First-principles data

r2SCAN predicts that BaRu6O12 [I4/m] has a maximum on-site magnetic moment of 0.75 Bohr magnetons, a μ0M of 0.00 T and a modulus of the electron spin polarization P(EF) of 0.00 %.
r2SCAN+rVV10 predicts that Ti2(CN2)N2 [P-3m1] has a net magnetic moment μ of 0.00 Bohr magnetons per atom.
r2SCAN+rVV10 gives Th3SbAs3 [P213] a formation energy from the elements of -1.41 eV/atom.
r2SCAN+rVV10 gives Ta3Bi [P4/mmm] a net magnetic moment μ of 0.00 Bohr magnetons per atom.
r2SCAN predicts that the (101) surface plane of MoMnC [P2/m] has a workfunction of 3.97 eV.
PBEsol+DMFT at 600 K with a fixed double counting, paramagnetic predicts that Co7B [Im-3m] (double counting: fixed, bands: pbesol, kelvin: 600) has a band gap of the paramagnetic state from DMFT of 0.0 eV, a mass enhancement m*/m from DFT+DMFT of 3.09, a Sommerfeld constant per formula unit calculated within DMFT of 272.3 mJ/(mol K²), a largest long-time local moment (z component, paramagnetic DMFT) of 1.28 Bohr magnetons and a largest equal-time local moment along one axis in DMFT of 1.75 Bohr magnetons.
r2SCAN gives Fe3Pd4Au [P4/mmm] a maximum on-site magnetic moment of 3.47 Bohr magnetons, a μ0M of 1.13 T, a modulus of the electron spin polarization P(EF) of 62 % and an energetic preference for ferromagnetism over the lowest-lying alternative ordering of 12 meV per magnetic atom.
r2SCAN predicts that AlTa3N6 [Pnma] has a theoretical minimum direct band gap of 2.07 eV.
r2SCAN+U gives Ni4CoGeO8 [F-43m] an energetic preference for ferromagnetism over the lowest-lying alternative ordering of -164 meV per magnetic atom.
r2SCAN predicts that the (210) surface plane of V6InSb [Pm-3] has a γ_surf of 1.97 J/m².
r2SCAN+U gives Fe3O4 [P2/m] a volume of 11.0 Å³/atom. Experimentally, Fe3O4 (Fd-3m) has a volume of 10.57 Å³/atom (293 K, diffraction).
r2SCAN predicts that Sc2CrMoN4 [C2] has a ρ of 5.87 g/cc, a decomposition energy ΔEd (compound minus competing phases) of 56 meV/atom and an E_coh per atom of 5.94 eV/atom.
r2SCAN predicts that Y3BO3N2 [R3m] has a formation energy from the elements of -2.78 eV/atom.
r2SCAN+rVV10 predicts that PbMgCd4O2(OH)6F4 [Pm] has a theoretical band-gap energy of 1.68 eV.
r2SCAN+U predicts that Mn3In3F11 [P1] has a ρ of 4.70 g/cc and a decomposition energy ΔEd (compound minus competing phases) of 41 meV/atom.
r2SCAN gives LiPtSn2 [R-3m] (no spin) a ρ of 8.32 g/cc, an E_coh per atom of 3.98 eV/atom and a Fermi-level density of states of 0.376 per eV per atom.
diffusion Monte Carlo on cohesion (with LDA's fixed nodes, against r2SCAN+rVV10) predicts that AlAsO4 [I-4] has a change in cohesive energy on going from DFT to diffusion QMC of -0.01 eV/atom.
r2SCAN gives ZnGaAlO4 [P4122] a theoretical minimum direct band gap of 3.04 eV.
r2SCAN gives Sc2RhIr11Sn2B2 [Cm] a volume of 14.4 Å³/atom.
r2SCAN gives FeAsTe [P21/c] a bulk modulus B of 118 GPa.
r2SCAN+rVV10 predicts that the (110) surface of Ag3CuTeS [I213] has a γ_surf of 0.43 J/m².
PBEsol predicts that Co2Rh4Be3Al2 [I4/mmm] has a bulk modulus B of 210 GPa.
r2SCAN+rVV10 gives Al4As2Se3 [P1] a net magnetic moment μ of 0.00 Bohr magnetons per atom.
r2SCAN gives Hf4CrNi3As4 [Pm] (remark: the magnetic order is undecided) a net magnetic moment μ of 0.00 Bohr magnetons per atom.